Calculated properties

Hg2ZnTe3 in C2 (+1% biaxial strain in the (001) plane) was studied in DFT-PBE (remark: doubtful), where its unit cell dimension b equals 4.965 angstrom.
Within DFT-PBEsol, PtS2SnTe2 in P2/m is found to have a unit cell dimension b of 3.903 angstrom, a lattice parameter c of 6.628 angstrom, a density of 7.271 g/cm³, a mean nearest-neighbour distance of 2.533 angstrom, a lattice parameter β (conventional cell) of 95.38 ° and a d_min(S–first shell) of 2.392 angstrom.
SnSi3O8 in C2 was studied in DFT-PBEsol (remark: doubtful), where its unit cell dimension b equals 7.182 angstrom.
Within DFT-PBEsol, FeMnNiPt in Cmmm is found to have a unit cell dimension b of 10.40 angstrom, a lattice parameter c of 2.657 angstrom, a density of 12.18 g/cm³ and a mean nearest-neighbour distance of 2.528 angstrom.
LiCuB2C2 in Imm2 was studied in DFT-PBEsol (remark: doubtful), where its unit cell dimension b equals 14.78 angstrom.
Measurements on B3BiO6 (C2) find a = 7.116, b = 4.993, c = 6.508 Å (monoclinic, crystal structure from earlier work, on the paper's own axes). Within DFT-PBEsol, alpha-B3BiO6 in C2 (remark: doubtful) is found to have a unit cell dimension b of 5.214 angstrom.
Within DFT-PBEsol, FeIP in Pmn2_1 (remark: doubtful) is found to have a unit cell dimension b of 5.105 angstrom, a d_min(I–first shell) of 2.571 angstrom and a longest I–neighbour distance in the first coordination sphere of 2.851 angstrom.
HfNZr in Cmmm was studied in DFT-PBE (remark: doubtful), where its unit cell dimension b equals 7.686 angstrom.
Within DFT-PBEsol, As4Fe4KSr in C2/m is found to have a unit cell dimension b of 3.845 angstrom, a lattice parameter c of 7.666 angstrom, a density of 5.968 g/cm³, a mean nearest-neighbour distance of 2.484 angstrom and a lattice parameter β (conventional cell) of 107.3 °.
PtPdSe4 in P21/c was studied in rev-vdW-DF2 (remark: doubtful), where its unit cell dimension b equals 7.784 angstrom.
AgInO in Cmme was studied in DFT-PBEsol (remark: doubtful), where its unit cell dimension b equals 8.680 angstrom and its lattice parameter c equals 3.578 angstrom.
Within DFT (LDA), Pb3SnTi2O9 in Cm (+0.5% uniaxial strain along [010]) is found to have a unit cell dimension b of 5.582 angstrom.
Experiment gives Cl2CoH4O2 (C2/m) a = 7.28, b = 8.552, c = 3.573 Å (298 K, X-ray powder diffraction, on the paper's own axes) and a density of 2.477 g/cm³ (298 K). Cl2CoH4O2 in C2/m was studied in DFT (r2SCAN), where its unit cell dimension b equals 8.380 angstrom, its density equals 2.554 g/cm³, its mean nearest-neighbour distance equals 1.359 angstrom and its lattice parameter β (conventional cell) equals 99.10 °.
FeCoF4 in Cmmm (-1.6% uniaxial strain along [010]) was studied in DFT-PBE, where its unit cell dimension b equals 6.681 angstrom and its density equals 4.332 g/cm³.
When LiGaMo2O8 (P-1) is measured, a = 6.723, b = 7.098, c = 7.258 Å (single crystal, 293 K, single-crystal diffraction, on the paper's own axes). LiGaMo2O8 in P-1 (-1.2% biaxial strain in the (010) plane) was studied in DFT (r2SCAN) (remark: doubtful: two programs disagree under PBEsol), where its unit cell dimension b equals 7.151 angstrom, its lattice parameter c equals 7.195 angstrom and its lattice strain Δd/d_0 of the (010) planes equals 1.071 %.
Within DFT-PBE, LaLuF6 in P2/m (remark: doubtful) is found to have a unit cell dimension b of 4.050 angstrom, a lattice parameter c of 7.008 angstrom and a mean nearest-neighbour distance of 2.271 angstrom.
Within DFT-PBE, AgAu6RbS4 in Cm (-2% uniaxial strain parallel to [010]) (remark: doubtful) is found to have a unit cell dimension b of 4.403 angstrom and a mean nearest-neighbour distance of 2.445 angstrom.
Measurements on unstrained BaO3Ti (perovskite, P4mm) find a density of 6.02 g/cm³. Within DFT-PBEsol, BaO3Ti in Pm (+1.5% biaxial strain parallel to (001)) is found to have a unit cell dimension b of 4.028 angstrom and a density of 5.971 g/cm³.
As measured, unstrained LiNiO2 (R-3m) has a density of 4.8 g/cm³. LiNiO2 in C2/m (+3% biaxial strain in the (100) plane) was studied in DFT-PBEsol, where its unit cell dimension b equals 2.855 angstrom, its lattice parameter c equals 5.189 angstrom, its density equals 4.744 g/cm³, its mean nearest-neighbour distance equals 1.972 angstrom and its lattice strain Δd/d_0 of the (100) planes equals -2.752 %.
Within DFT-PBE, Ba2F3N3Ru2 in Fmm2 (+1.6% uniaxial strain parallel to [100]) (remark: doubtful) is found to have a unit cell dimension b of 13.72 angstrom.
Within DFT-PBE, O9Pb3Ti2Zr in Cmm2 (under 5 GPa pressure) (remark: doubtful) is found to have a unit cell dimension b of 16.79 angstrom, a d_min(Zr–first shell) of 1.986 angstrom and a dilatation ΔV/V of -7.603 %.
Within DFT-PBE, a sheet of AuHO2 (+0.75% uniaxial strain along a shortest lattice vector) is found to have a unit cell dimension b of 4.576 angstrom, a vertical height h between the lowest and highest atoms of 1.119 angstrom, a d_min(H–first shell) of 1.069 angstrom, a longest H–neighbour distance in the first coordination sphere of 1.069 angstrom and a transverse in-plane strain ε_trans of -0.259 %.
Ge2S5Sb2 in Cm (+1.6% uniaxial strain parallel to [001]) was studied in DFT (r2SCAN), where its unit cell dimension b equals 5.472 angstrom and its lattice parameter c equals 8.755 angstrom.
Within DFT-PBE, GaSbSrZr in Amm2 (+2% uniaxial strain parallel to [100]) (remark: doubtful) is found to have a unit cell dimension b of 4.278 angstrom, a lattice parameter c of 12.02 angstrom, a density of 5.804 g/cm³, a mean nearest-neighbour distance of 2.898 angstrom, a d_min(Zr–first shell) of 2.979 angstrom and a longest Zr–neighbour distance in the first coordination sphere of 3.054 angstrom.
AlB3N4 in Imm2 was studied in PBE+D3(BJ) (remark: doubtful), where its unit cell dimension b equals 12.56 angstrom.
Measurements on BaO3Te (P21/m) find a = 4.633, b = 5.943, c = 7.104 Å (X-ray diffraction, on the paper's own axes). BaO3Te in P2_1/m was studied in DFT-PBEsol, where its unit cell dimension b equals 5.940 angstrom, its lattice parameter c equals 7.037 angstrom, its density equals 5.691 g/cm³, its mean nearest-neighbour distance equals 2.045 angstrom and its lattice parameter β (conventional cell) equals 106.1 °.
Within DFT-PBEsol, an isolated sheet of Ge2SSe (uniaxial strain of +0.5% in the sheet plane, transverse to the shortest primitive vector) (remark: doubtful) is found to have a unit cell dimension b of 4.090 angstrom.
Within DFT-PBEsol, InCu3O2 in Cmce is found to have a unit cell dimension b of 7.361 angstrom, a density of 6.006 g/cm³ and a mean nearest-neighbour distance of 1.932 angstrom.
Br2Cl3F3 in Cm (+2.25% biaxial strain in the (001) plane) was studied in PBE+D3(BJ) (remark: doubtful), where its unit cell dimension b equals 6.779 angstrom.
Al2Hf2O7 in C2/m was studied in DFT (r2SCAN), where its unit cell dimension b equals 7.203 angstrom, its lattice parameter c equals 5.191 angstrom, its density equals 6.489 g/cm³, its mean nearest-neighbour distance equals 1.804 angstrom and its lattice parameter β (conventional cell) equals 107.1 °.